Computed values

Calculations on cubic ordered Cd0.75Zn0.25Te in P-43m with r2SCAN+rVV10 yield a shear elastic modulus of 16 GPa and an E of 42 GPa. With r²SCAN, we obtain for tetragonal HfTiWAu in P4/nmm a shear elastic modulus of 59.6 GPa and an E of 161 GPa. In experiments on NbCo2 (Fd-3m), the Young's modulus is 290 GPa (nanoindentation). With r2SCAN+rVV10, we obtain for C15 NbCo2 a shear elastic modulus of 92 GPa and an E of 242 GPa. Calculations on rhombohedral Cr3MnB8 in R-3m (no spin) with r²SCAN yield a shear elastic modulus of 246 GPa and an E of 579 GPa.